Simulation summary

KEuGeS₄ [P2₁] / DFT-LDA (remark: without LO-TO splitting) / highest phonon wavenumber at q = 0 (without LO–TO splitting) 421 1/cm
Cu₂ZnSnSe₄ [I4̄2m] / vdW-DF2 (remark: without LO-TO splitting) / highest phonon wavenumber at q = 0 (without LO–TO splitting) 191 1/cm; vs lab value: Cu2ZnSnSe4 (I-4): highest zone-centre phonon = 236 cm⁻¹ (powder, Raman)
Ruddlesden-Popper Sr₂TiO₄ / optB88-vdW (remark: without LO-TO splitting) / highest phonon wavenumber at q = 0 (without LO–TO splitting) 548 1/cm; vs lab value: highest zone-centre phonon = 578 cm⁻¹ (powder, Raman)
HoPO4 [I41/amd] / r2SCAN+D4 (remark: without LO-TO splitting) / highest phonon wavenumber at q = 0 (without LO–TO splitting) 1068 1/cm; vs lab value: highest zone-centre phonon = 1055 cm⁻¹ (295 K, micro-Raman)
normal spinel ZnFe₂O₄ / DFT (PBEsol) (remark: without LO-TO splitting) / highest phonon wavenumber at q = 0 (without LO–TO splitting) 693 1/cm; vs lab value: highest zone-centre phonon = 647 cm⁻¹ (spinel, 300 K, Raman spectroscopy)
CsCl-type TlI [Pm-3m] / B3LYP (remark: negative for an imaginary frequency, so the structure is unstable in this method; without LO-TO splitting) / highest phonon wavenumber at q = 0 (without LO–TO splitting) -21 1/cm; vs lab value: zone-centre TO phonon = 52 cm⁻¹ (CsCl type)
T′-Nd₂CuO₄ [I4/mmm] / r2SCAN meta-GGA (remark: without LO-TO splitting) / highest phonon wavenumber at q = 0 (without LO–TO splitting) 513 1/cm; vs lab value: highest zone-centre phonon = 511 cm⁻¹ (tetragonal T' structure, single crystal, infrared reflectivity)
Cu3N [Pm-3m] / revTPSS (remark: without LO-TO splitting) / highest phonon wavenumber at q = 0 (without LO–TO splitting) 679 1/cm; vs lab value: Cu3N (cubic anti-ReO3, Pm-3m): highest zone-centre phonon = 629.1 cm⁻¹ (film, FTIR reflectivity and transmissivity)
c-ZrO₂ / r2SCAN+D3 (remark: without LO-TO splitting) / highest phonon wavenumber at q = 0 (without LO–TO splitting) 580 1/cm; vs lab value: ZrO2 (monoclinic, P21/c): highest zone-centre phonon = 753 cm⁻¹ (powder, Raman spectroscopy)
CaWO4 [I41/a] / PBE+D3 (remark: without LO-TO splitting) / highest phonon wavenumber at q = 0 (without LO–TO splitting) 899 1/cm; vs lab value: highest zone-centre phonon = 912 cm⁻¹ (scheelite, single crystal, Raman, Ag mode)
3R-CuInO₂ / HSE06 hybrid DFT (remark: without LO-TO splitting) / highest phonon wavenumber at q = 0 (without LO–TO splitting) 675 1/cm; vs lab value: highest zone-centre phonon = 678 cm⁻¹ (3-layer polytype, powder, Raman)
NaI [Fm-3m] / rVV10 (remark: without LO-TO splitting) / highest phonon wavenumber at q = 0 (without LO–TO splitting) 119 1/cm; vs lab value: NaI (Fm-3m): highest zone-centre phonon = 115 cm⁻¹ (film, far-infrared transmission)
rock-salt RbI / DFT-LDA (remark: without LO-TO splitting) / highest phonon wavenumber at q = 0 (without LO–TO splitting) 85 1/cm; vs lab value: RbI (Fm-3m): highest zone-centre phonon = 76 cm⁻¹ (film, far-infrared transmission)
rock-salt RbBr [Fm3̄m] / PBE0 (remark: without LO-TO splitting) / highest phonon wavenumber at q = 0 (without LO–TO splitting) 80 1/cm; vs lab value: RbBr (Fm-3m): highest zone-centre phonon = 88 cm⁻¹ (film, far-infrared transmission)
Nb₂CAs MAX phase / optB86b-vdW (remark: without LO-TO splitting) / highest phonon wavenumber at q = 0 (without LO–TO splitting) 615 1/cm
rock-salt PbTe [Fm3̄m] / BLYP (remark: negative for an imaginary frequency, so the structure is unstable in this method; without LO-TO splitting) / highest phonon wavenumber at q = 0 (without LO–TO splitting) -41 1/cm; vs lab value: highest zone-centre phonon = 31.69 cm⁻¹ (300 K, zone-centre TO phonon)
B2 CsBr / rVV10 (remark: without LO-TO splitting) / highest phonon wavenumber at q = 0 (without LO–TO splitting) 77 1/cm; vs lab value: highest zone-centre phonon = 76.39 cm⁻¹ (measured phonon dispersion)
olivine-type LiNiPO₄ / DFT-LDA (remark: without LO-TO splitting) / highest phonon wavenumber at q = 0 (without LO–TO splitting) 1097 1/cm
Cu2SnS3 [Cc] / MS2 (remark: without LO-TO splitting) / highest phonon wavenumber at q = 0 (without LO–TO splitting) 344 1/cm
cubic SrF₂ / PBE+D3 (remark: without LO-TO splitting) / highest phonon wavenumber at q = 0 (without LO–TO splitting) 280 1/cm; vs lab value: highest zone-centre phonon = 383 cm⁻¹ (fluorite, 300 K)
CuCrO₂ [R3̄m] / optB86b-vdW (remark: without LO-TO splitting) / highest phonon wavenumber at q = 0 (without LO–TO splitting) 670 1/cm; vs lab value: highest zone-centre phonon = 703 cm⁻¹ (3-layer polytype, powder, Raman)
cubic BAs [F-43m] / revTPSS (remark: without LO-TO splitting) / highest phonon wavenumber at q = 0 (without LO–TO splitting) 686 1/cm; vs lab value: highest zone-centre phonon = 697.7 cm⁻¹ (zinc blende, single crystal, Raman spectroscopy)
anatase TiO2 [I41/amd] / AM05 (remark: without LO-TO splitting) / highest phonon wavenumber at q = 0 (without LO–TO splitting) 610 1/cm; vs lab value: highest zone-centre phonon = 639 cm⁻¹ (anatase, powder, Raman)
zinc-blende AlP [F-43m] / rVV10 (remark: without LO-TO splitting) / highest phonon wavenumber at q = 0 (without LO–TO splitting) 423 1/cm; vs lab value: zone-centre TO phonon = 13.2 THz, or 440.3 cm⁻¹
β-Cs₂SO₄ / optB86b-vdW (remark: without LO-TO splitting) / highest phonon wavenumber at q = 0 (without LO–TO splitting) 1085 1/cm
KV₄O₁₀ [Cmcm] / r2SCAN meta-GGA (remark: without LO-TO splitting) / highest phonon wavenumber at q = 0 (without LO–TO splitting) 1080 1/cm
Nd₂Zr₂O₇ [Fd3̄m] / PBEsol, harmonic, on the crystal relaxed again in that (remark: without LO-TO splitting) / highest phonon wavenumber at q = 0 (without LO–TO splitting) 742 1/cm
rock-salt PbSe [Fm-3m] / r2SCANh (remark: without LO-TO splitting) / highest phonon wavenumber at q = 0 (without LO–TO splitting) 22 1/cm; vs lab value: zone-centre TO phonon = 44 cm⁻¹ (300 K)
Ag₂MoO₄ [Fd3̄m] / revPBE+D3 (remark: D3 may have made this false; without LO-TO splitting) / highest phonon wavenumber at q = 0 (without LO–TO splitting) 843 1/cm; vs lab value: highest zone-centre phonon = 872 cm⁻¹ (powder, 295 K, micro-Raman)
GaP / revPBE (remark: without LO-TO splitting) / highest phonon wavenumber at q = 0 (without LO–TO splitting) 339 1/cm; vs lab value: highest zone-centre phonon = 367.3 cm⁻¹ (zinc blende, 300 K, Raman scattering)
rutile MnF₂ / DFT (PBEsol) (remark: without LO-TO splitting) / highest phonon wavenumber at q = 0 (without LO–TO splitting) 452 1/cm; vs lab value: highest zone-centre phonon = 476 cm⁻¹ (rutile, single crystal, 298 K, B2g, highest Raman-active mode; infrared modes not listed, Raman scattering)
cubic CdF₂ / r2SCAN+D4 (remark: without LO-TO splitting) / highest phonon wavenumber at q = 0 (without LO–TO splitting) 317 1/cm; vs lab value: highest zone-centre phonon = 315 cm⁻¹ (300 K, Raman scattering)